DD-r2SCANH with spin-orbit coupling run on PaOBr3 (space group C2/m) finished: theoretical band gap = 3.82 eV
r2SCAN run on Pt2YGe2 (space group P4/nmm) finished: modulus of rigidity (G) = 21 GPa, elastic modulus = 59 GPa
r2SCAN+rVV10 run on AsSCl (space group Pnma) finished: ΔHf = -0.46 eV per atom
r2SCAN run on VBrCl2 (space group C2/m) finished: ρ = 3.22 g/cm³, atomisation energy per atom = 3.63 eV per atom
r2SCAN run on Au2BaAs2 (space group I4/mmm) finished: ρ = 9.64 g/cm³, energy relative to competing phases = 108 meV/atom, atomisation energy per atom = 3.49 eV per atom, electronic density of states at the Fermi level N(EF) = 0.21 per eV per atom
PBEsol run on UNiGe (space group Pnma) finished: largest site-resolved magnetic moment = 0.66 μB, μ0M = 0.00 T, absolute value of the spin polarization at EF = 0.0 %, energetic preference for ferromagnetism over the lowest-lying alternative ordering = -7 meV per magnetic atom
r2SCAN+rVV10 run on Al3LiP2Se2 (space group P-4m2) finished: theoretical band gap = 2.24 eV
PBE0 run on Ba2MgC4O10 (space group P-1) finished: ΔHf = -2.08 eV per atom
r2SCAN run on InCsO2 (space group R-3m) finished: net magnetization = 0.00 μB per atom
r2SCAN run on PaB2O5 (space group I4_1/amd) finished: largest site-resolved magnetic moment = 0.82 μB, μ0M = 0.00 T, energetic preference for ferromagnetism over the lowest-lying alternative ordering = -3 meV per magnetic atom
PBE run on ilmenite NaSbO3 (space group R-3) finished: V/N = 13.7 A^3/atom; vs observed: volume 12.92 Å³/atom (diffraction)
r2SCAN+rVV10 run on VAgRb2Se4 (space group Fddd), treated as non-magnetic finished: ΔHf = -1.01 eV per atom